First-principles data

orthorhombic Hf₃VN₄ (Pmmm) | DFT-PBEsol | bulk modulus 267 GPa
cubic CuHg₃Al₈ (Pm3̄m) | DFT-PBEsol | highest zone-centre vibration of the computed cell 327.1 cm⁻¹
orthorhombic NbMo₂In₉ (Fmmm) | rVV10 | density of states within about 0.4 eV of the Fermi level 0.433 states/eV per atom | spin polarisation near the Fermi level 20.35 % | largest spin moment on one atom 0.797 μB
tetragonal Mg₄SeTe₃ (I4̄2m), (001) plane strained biaxially by +0.8% | DFT-PBEsol | static dielectric constant 7.9
orthorhombic AgAlO₂ (Pna2₁), +4.5% [001] uniaxial strain | mBEEF | volume 13.1 Å³/atom; vs measured: unstrained AgAlO2 (Pna21): volume 12.73 Å³/atom (diffraction)
tetragonal FePt (P4/mmm), with the lattice vectors of TaPt | MACE-MPA-0 (machine-learned potential) | lowest optical phonon at the zone centre (negative if imaginary) 70.67 cm⁻¹
trigonal InMnGaF₆ (P312), (0001) plane strained biaxially by -3% | PBEsol+DMFT | largest lasting moment of a d shell in the paramagnet 4.914 μB | largest instantaneous moment of a d shell 4.923 μB
Sr4Ti3O10 (I4/mmm), -1% biaxial strain in the (001) plane | DFT-r2SCAN | volume 12.5 Å³/atom
monoclinic Na₂In₂S₃Se (C2) | DFT-r2SCAN | hole mass (harmonic mean over directions) 0.685 m_e
emplectite CuBiS₂ | HISS | calculated smallest direct gap 1.770 eV; vs measured: band gap 1.65 eV
rhombohedral AlSiS (R3̄m), (0001) plane strained biaxially by +1.5% | DFT (LDA) | calculated band gap 1.08 eV
tetragonal NaTbO₂ (I4₁/amd) | DFT-PBEsol | calculated band gap 0.19 eV
hexagonal Ti₂RhPtGa₂ (P6̄m2), (0001) plane strained biaxially by +2.4% | DFT-PBEsol | volume 15.0 Å³/atom
trigonal SnPbSi₂Te₆ (P312) | rVV10 (remark: doubtful: the cell and its end members may not have kept one structure) | energy of mixing from SnSiTe3 and PbSiTe3 in the P-31m structure -3.757 meV/atom
orthorhombic TaMo₃Ru₄Au₄ (Imm2) | DFT-HSE06 | volume 15.7 Å³/atom
trigonal Ta₂W₃V₄ (P3̄m1) | DFT-PBEsol | density of states within about 0.2 eV of the Fermi level 1.103 states/eV per atom | shear modulus (Hill average) 56.87 GPa | Young's modulus (Hill average) 158.0 GPa | elastic constant C11 312.8 GPa | elastic constant C12 197.1 GPa | elastic constant C13 206.6 GPa
CuAsS2 (Pnma) | DFT-r2SCAN | mean electron effective mass 0.42 m_e
Hf4CuGeC2 (P-6m2) | r2SCAN+SOC (remark: doubtful: the average over energy may be far from the value at the Fermi level itself, and can even change the other way) | density of states within about 0.2 eV of the Fermi level 0.426 states/eV per atom
orthorhombic CH₃Cl (Cmc2₁), at p = 1.5 GPa | rVV10 (remark: without LO-TO splitting) | highest zone-center phonon frequency 3108 cm-1
orthorhombic TeO₂ (Fdd2), at p = 5 GPa | DFT-HSE06 | calculated smallest direct gap 5.386 eV; vs measured: TeO2 (alpha-TeO2 (paratellurite), P41212) at ambient pressure: smallest direct gap 3.79 eV (powder, diffuse reflectance spectroscopy)
monoclinic SrGe₂Cl₆ (C2/m) | rVV10 | formation energy -1.56 eV/atom
tetragonal Li₂MgHgBi₂ (P4̄m2) | LC-ωPBE | calculated band gap 3.07 eV
hexagonal BiTeF (P6₃mc) | PET-MAD-S 1.6 (machine-learned potential) | lowest optical phonon at the zone centre (negative if imaginary) 12.19 cm⁻¹
tetragonal MgZnSi₂Sb₄ (I4̄) | N12 | hole mass (harmonic mean over directions) 0.117 m_e